Computed values

r2SCAN predicts that tetragonal ordered Ga0.5Al0.5P0.25As0.75 (space group P-4m2) (+0.5% isotropic strain within the (001) plane) has a lattice parameter along the a axis of 3.999 Å, a cell parameter along the c axis of 11.17 Å, a calculated density of 4.176 g/cm³, a ⟨dNN⟩ of 2.432 Å, a smallest first-neighbour distance of aluminum of 2.401 Å and a longest Al bond length in the first coordination shell of 2.450 Å.
PBE predicts that cubic strontium zinc tungstate (Sr2ZnWO6) (space group Fm-3m) (at a pressure of 2 GPa) has a calculated band gap of 2.91 eV.
r2SCAN gives CdSmPd (space group P-62m) (remark: doubtful: it includes the strain energy of another functional's geometry) a formation enthalpy of -0.66 eV/atom.
PBEsol predicts that rock-salt titanium(III) nitride (space group Fm-3m) has a density of electronic states g(E) within roughly 0.2 eV on either side of the Fermi level of 0.420 states/eV per atom and an average band velocity magnitude at EF of 7.110 10⁵ m/s.
PBE gives rhombohedral YGaLa2O6 (space group R-3) a reciprocal of the direction-averaged inverse hole effective mass of 1.316 m_0.
WC predicts that trigonal ordered Mo0.5W0.5N (space group P3m1) (remark: doubtful: it includes the strain energy of another functional's geometry) has an E − E(P-6m2 order, 8% unlike pairs) of -7.418 meV/atom.
PET-OMAD-S (machine-learned potential) gives orthorhombic PbGeSiN4 (space group I2_12_12_1) a bulk modulus of 145 GPa.
PBEsol gives trigonal ordered In0.375Al0.625P (space group P3m1) an electron band mass of 0.39 m_0.
r2SCAN gives orthorhombic MoTiSi2 (space group Pmm2) (under biaxial strain of +1.5% in the (001) plane, other dimensions fixed) a calculated band gap of 0.00 eV.
Stillinger-Weber (force field) predicts that tetragonal ordered CdS0.6Te0.4 (space group I-4m2) has a cell volume per atom of 28.2 Å^3/atom.
PBEsol predicts that spinel CdAl2O4 (space group Fd-3m) (-0.8% uniaxial strain along [001]) has a wavenumber of the lowest-lying optical phonon at the Brillouin zone centre (negative if imaginary) of 135.5 cm-1, an average electronic part of the relative permittivity of 3.747, a directionally averaged long-wavelength refractive index of 1.936 and an optical birefringence (extraordinary minus ordinary) of -0.005.
PBE gives hexagonal NbSiC2 (space group P6_3mc) (at a pressure of 16 GPa) a relative change in volume ΔV/V0 of -7.030 %.
rev-vdW-DF2 predicts that orthorhombic ordered W0.75Mo0.25Se2 (space group Pmm2) has a calculated band gap of 0.88 eV.
PET-OMat-S (machine-learned potential) gives tetragonal Ag2SrAs2 (space group P4/nmm) an elastic stiffness constant C44 of 18.20 GPa.
PBEsol predicts that rhombohedral ordered ScIn0.5Ga0.5O3 (space group R3) (uniaxially strained by -1.2% along [11-20]) has an energy difference ΔE with respect to the unstrained lattice of 1.155 meV/atom and a uniaxial stress (+ tensile, − compressive) of -2.506 GPa.
GW (G0W0@PBE) gives CaPbS2 (space group R-3m) a calculated band gap of 2.45 eV.
PET-OMAD-S (machine-learned potential) predicts that cubic BaCa3S (space group Pm-3m) has a formation enthalpy of -0.70 eV/atom.
PET-OMat-S+D3(BJ) (machine-learned potential) gives L21 SnFe2Ti (strained +1.12% in shear between [001] and [110]) an energy difference ΔE with respect to the unstrained lattice of 0.618 meV/atom and a τ_shear of 1.340 GPa.
PBE predicts that hexagonal Fe3LaSi2 (space group P6/mmm) (-1.2% isotropic strain within the (0001) plane) has a cell volume per atom of 14.8 Å^3/atom.
LDA+U predicts that tetragonal TiCuBaO4 (space group I4mm) (at a pressure of 8 GPa) has a density of electronic states g(E) within roughly 0.2 eV on either side of the Fermi level of 0.089 states/eV per atom.
PBE gives Al3AsSb2 (space group Imm2) (-2% biaxial strain in the (001) plane) (remark: without LO-TO splitting) an ω_max(Γ) of 341 cm-1.
Experimentally, Ga0.5In0.5N (alloy, wurtzite, P63mc) has a band gap of 1.75 eV (film, 295 K, optical absorption). PBE+D4 gives orthorhombic ordered Ga0.5In0.5N (space group Pmn2_1) (Pm site ordering, fraction of unlike pairs = 50%) a calculated band gap of 0.57 eV.
PBEsol gives Sr2HfNbO6 (space group I4/m) a density of electronic states g(E) within roughly 0.2 eV on either side of the Fermi level of 0.239 states/eV per atom.
LDA+SOC predicts that Ga3P2As (space group P3m1) (+1.6% biaxial strain in the (0001) plane, other dimensions held) has a calculated Eg^dir of 0.816 eV.
revTPSS gives MgSnO2 (space group P4mm) (remark: doubtful: it includes the strain energy of another functional's geometry) a formation enthalpy of -1.85 eV/atom.
PET-OMAD-S (machine-learned potential) predicts that wurtzite aluminum monophosphide (uniaxially strained by -1% along [1-100]) has a cell volume per atom of 20.4 Å^3/atom.
PW91 predicts that tetragonal La2PN (space group P4/mmm) has a formation enthalpy of -1.21 eV/atom.
RPBE gives cubic niobium(III) nitride (NbN) (space group Fm-3m) a density of electronic states g(E) within roughly 0.2 eV on either side of the Fermi level of 0.513 states/eV per atom.
Experimentally, unstrained ZnTe (F-43m) has a volume of 28.22 Å³/atom (diffraction). bond-order (force field) gives cubic zinc telluride (ZnTe) (space group F-43m) (uniaxially strained by +0.8% along [001]) a cell volume per atom of 27.4 Å^3/atom.
PET-OMAD-S (machine-learned potential) gives rhombohedral MoTiLi2O6 (space group R3) a bulk modulus of 108 GPa.
PET-OMat-S (machine-learned potential) predicts that cubic ZnIr3N (space group Pm-3m) has a shear modulus (VRH average) of 62.86 GPa, a Hill-averaged Young's modulus of 173.3 GPa, an elastic stiffness constant C11 of 351.3 GPa, an elastic stiffness constant C12 of 181.4 GPa, an elastic stiffness constant C44 of 51.31 GPa and an isotropic Poisson ratio (VRH) of 0.379.
PBE gives monoclinic Ta2LuAlO8 (space group P2) a cell volume per atom of 11.5 Å^3/atom.